Calculated properties

- diamond-cubic Ge (Fd-3m): MACE-MPA-0 (machine-learned potential) volume 23.4 A^3/atom [measured: volume = 22.64 Å³/atom (298 K, diffraction)]
- Si₂N₂O (Cmc2₁), (010) face, 5.5 Å thick film: PBEsol (remark: doubtful: it includes the strain energy of another functional's geometry) surface formation energy 2.13 J/m²
- ordered Cd₀.₅Zn₀.₅Se (P3m1), (11-20) face, 12.4 Å thick film: PBEsol+D3(BJ) calculated VBM–CBM gap 1.38 eV [measured: bulk Cd0.5Zn0.5Se (alloy, F-43m): band gap = 2.1 eV (experimental value quoted from Adachi's 2009 compilation)]
- ordered AlAs₀.₇₅Sb₀.₂₅ (Cm), +1.2% biaxial strain in the (10-10) plane, indexed on the ordered cell: PBEsol a-axis lattice constant 7.052 Å, b-axis length 4.149 Å, cell parameter along the c axis 13.78 Å